Computed values

At the optB88-vdW level, ordered Sn$_{0.5}$Ge$_{0.5}$Te (Pmn2$_{1}$, no. 31) (+0.8% biaxial strain in the (010) plane) shows a computed energy gap of 0.47 eV.
At the PBE+D3(BJ) level, C2MnO6 (P21/c, monoclinic) (spin-restricted) shows a volume per atom of 13.8 A^3/atom. Experiment gives C2MnO6 (C2/c) a volume of 14.68 Å³/atom (diffraction).
At the DFT-LDA level, SnIn2Se2Te2 (R3m) shows a volume per atom of 27.0 A^3/atom.
According to MS2, Ta2Ti2CN (Pm) (on the lattice of Hf2Ti2CN) has a density of states within about 0.2 eV of the Fermi energy of 0.494 states/eV per atom.
At the DFT (PBE) level, PbTiO$_{3}$ (I4/mcm, no. 140) (at 16 GPa) shows a volume change of -7.539 %.
According to DFT (PBEsol), CdS (P63mc) (on the lattice of CdSe) has a softest optical mode frequency at q = 0 (negative if unstable) of 50.44 cm⁻¹.
At the DFT (PBEsol) level, Y2O3 (P-421c) (remark: doubtful) shows a harmonic mean of the directional hole effective masses of 2.744 m_0.
According to PET-OMAD-S (machine-learned potential), TaWSi2 (R-3m) (remark: doubtful: it relaxed to a cell whose proportions differ from the given one's by over 8%; without LO-TO splitting) has a highest-frequency Γ mode without LO–TO splitting of 365 cm⁻¹.
According to r2SCAN meta-GGA, La2Ti2O7 (Cmc21) (+2% biaxial strain in the (001) plane) has an electron effective mass m* of 1.42 m_0.
At the PET-MAD-S 1.6 (machine-learned potential) level, In$_{3}$AlP$_{2}$Sb$_{2}$ (Amm2, no. 38) shows a ΔH$_{f}$ of -0.28 eV per atom.
At the DFT (PBE) level, GaBNP (P3m1) shows a volume per atom of 12.0 A^3/atom.
According to optB88-vdW, ordered LaCl$_{1.5}$I$_{1.5}$ (Amm2, no. 38) (-1.5% uniaxial strain along [100]) has an E$_{strain}$ of 1.107 meV atom⁻¹ and a uniaxial stress σ (positive in tension) of -0.750 GPa.
At the PET-OMat-S (machine-learned potential) level, a sheet of TiSSe shows an average two-dimensional elastic modulus E$_{2D}$ of 57.53 N/m.
According to DFT (PBEsol), Co$_{2}$RuAl (Fm$\bar{3}$m, no. 225) (on the lattice of Co2FeAl) has a magnetic moment of 0.92 μB/atom.
At the DFT (PBEsol) level, ScIn$_{3}$O$_{6}$ (R3, no. 146) shows a computed energy gap of 2.11 eV.
According to DFT (PBE), W$_{2}$MoS$_{6}$O$_{3}$ (Cmmm, no. 65) (at 1 GPa) has a volume per atom of 22.9 A^3/atom.
At the AM05 level, Fe4Co3Pt (P4/mmm) shows a magnetic moment of 2.05 μB/atom.
At the DFT (PBEsol) level, BaSrRu$_{2}$O$_{6}$ (Amm2, no. 38) (+3% uniaxial strain along [100]) shows a computed energy gap of 0.00 eV.
According to r2SCAN+rVV10, NbWMo2Se8 (P-6m2) (+1.5% uniaxial strain along [1-100], other dimensions held) has a density of states within about 0.4 eV of the Fermi energy of 0.219 states/eV per atom.
At the EAM (force field) level, CoPtNi2 (P2/m) shows a volume per atom of 11.6 A^3/atom.
At the Stillinger-Weber (force field) level, SSeTeZn3 (P3m1, trigonal) ((0001) in-plane biaxial strain of +0.75%) shows a volume per atom of 24.1 A^3/atom.
According to DFT-LDA, beta-BiI (+2% uniaxial strain along [100]) has a volume per atom of 38.6 A^3/atom. In the lab, unstrained BiI (C2/m) shows a volume of 39.78 Å³/atom (diffraction).
At the DFT (PBEsol) level, Fe$_{3}$Co (P4/mmm, no. 123) shows a magnetic moment of 2.26 μB/atom. As measured, Fe3Co (phase not stated) has a saturation moment per atom of 2.5 μB (approximate peak value of Fe-Co alloys near this composition).
At the SevenNet-l3i5 (machine-learned potential) level, ScGaO$_{3}$ (R32, no. 155) (on the lattice of ScAlO3) (remark: without LO-TO splitting) shows a highest-frequency Γ mode without LO–TO splitting of 688 cm⁻¹.
At the LDA (VWN) level, BiSbSTe2 (R3m) shows a harmonic mean of the directional hole effective masses of 0.187 m_0.
According to BKS (force field), SiO$_{2}$ (Pna2$_{1}$, no. 33) (+1.6% uniaxial strain along [001], other dimensions held) (remark: doubtful: it relaxed to a cell whose proportions differ from the given one's by over 8%) has an E$_{strain}$ of 2.592 meV atom⁻¹ and a uniaxial stress σ (positive in tension) of 3.448 GPa.
At the DFT (PBE) level, TiCu (R$\bar{3}$m, no. 166) shows a lattice parameter a of 2.711 Å, a lattice parameter c of 13.73 Å, a mass per unit volume of 6.351 g/cm^3, an average nearest-neighbor distance of 2.711 Å and a shortest interatomic distance involving Cu of 2.711 Å. In experiments on TiCu (amorphous), the density is 6.25 g/cm³.
At the DFT (PBEsol) level, Cd8STe7 (Pmmm) (remark: doubtful) shows a density of states within about 0.4 eV of the Fermi energy of 0.304 states/eV per atom.
At the DFT (PBEsol) level, ceria (CeO2) (Fm-3m) (+1% biaxial strain in the (001) plane) (remark: without LO-TO splitting) shows a highest-frequency Γ mode without LO–TO splitting of 441 cm⁻¹. As measured, unstrained CeO2 (cubic fluorite, Fm-3m) has a highest zone-centre phonon of 464 cm⁻¹ (ceramic, 300 K, Raman scattering).
According to DFT (PBE), Pb$_{2}$HfZrO$_{6}$ (P4mm, no. 99) has an electron effective mass m* of 0.32 m_0.
At the DFT (PBEsol) level, CsVBr$_{3}$ (P6$_{3}$/mmc, no. 194) (+4.5% biaxial strain in the (10-10) plane, other dimensions held) (remark: not the ground state) shows a magnetic moment of 0.60 μB/atom.
At the rev-vdW-DF2 level, Hf$_{3}$SSe$_{5}$ (R3, no. 146) (+1% biaxial strain in the (0001) plane) shows a volume per atom of 24.8 A^3/atom.